Simulation summary

At the r2SCAN+U level, monoclinic V₂CrO₆ in Pc shows an atomic volume of 9.9 Å³ per atom.
At the r2SCAN+rVV10 level, monoclinic C₇H₇N₃O₂ in Pc shows an atomic volume of 9.1 Å³ per atom. In the lab, C7H7N3O2 (Pc) shows a volume of 9.57 Å³/atom (120 K, diffraction).
At the r2SCAN level, tetragonal Fe₂RaS₄ in I4/m shows an atomic volume of 23.7 Å³ per atom.
At the r2SCAN level, orthorhombic AlPd₂Y₂ in Immm shows an atomic volume of 20.9 Å³ per atom.
According to r2SCAN+rVV10, orthorhombic ScCeCsS₅ in Cmcm has an atomic volume of 25.8 Å³ per atom.
According to r2SCAN, Co2RuIr9 in P4/mmm has an atomic volume of 13.7 Å³ per atom.
According to r2SCAN, TaNbFe2 in P4/mmm has an atomic volume of 14.5 Å³ per atom.
At the r2SCAN level, tetragonal CsNiC₂N₂Br in I4/mmm shows an atomic volume of 20.9 Å³ per atom.
At the r2SCAN level, monoclinic InSc₃O in Cm shows an atomic volume of 19.0 Å³ per atom.
According to r2SCAN, monoclinic Pu₃As₂N₂ in C2/m has an atomic volume of 19.7 Å³ per atom.
According to r2SCAN, tetragonal Sn₄Zn₃MgBa₂ in P-4m2 has an atomic volume of 26.4 Å³ per atom.
According to r2SCAN+U, cubic NpScRa₂O₆ in Fm-3m has an atomic volume of 15.8 Å³ per atom.